Simulation summary

We ran PBEsol+D3(BJ) on InGaN2 (P4/mmm) and found that its volume is 10.9 Å³/atom.
We ran GFN1-xTB (tight binding) on W₂MoReSe₈ (No. 25) (remark: doubtful: it relaxed to a cell whose proportions differ from the given one's by over 8%) and found that its volume is 19.0 Å³/atom.
When Be₄TeO₇ (No. 216) is calculated with DFT (PBE), the volume is 9.4 Å³/atom. When Be4TeO7 (F-43m) is measured, the volume is 9.06 Å³/atom (diffraction).
When NdAuAl (No. 194) is calculated with DFT (PBEsol), the volume is 21.7 Å³/atom.
When PbZnSe2 (R-3m) (-3.6% biaxial strain in the (0001) plane) is calculated with revPBE+D3(BJ), the volume is 22.1 Å³/atom.
When LaYS₃ (No. 156) (-0.5% uniaxial strain parallel to [112̄0]) is calculated with DFT (PBEsol), the volume is 24.0 Å³/atom.
We ran rev-vdW-DF2 on CdSnO₂ (No. 99) (under 0.5 GPa pressure) and found that its volume is 17.1 Å³/atom.
We ran DFT (PBEsol) on MnFe2Si (Fm-3m) (+1.2% uniaxial strain along [111]) and found that its volume is 10.6 Å³/atom. As measured, unstrained MnFe2Si (Fm-3m) has a volume of 10.92 Å³/atom (diffraction).
When Fe₆GeO₈ (No. 9) is calculated with PBE+U, the volume is 16.9 Å³/atom.
When Zn₂Al₂O₅ (No. 194) (under 12 GPa pressure) is calculated with PET-OMat-S (machine-learned potential), the volume is 9.9 Å³/atom.
We ran CHGNet 0.3.0 (machine-learned potential) on CuPt-ordered In2AsSb (R3m) and found that its volume is 32.7 Å³/atom.
When CoNiAl₂ (No. 123) (under 1.5 GPa pressure) is calculated with rSCAN, the volume is 11.4 Å³/atom.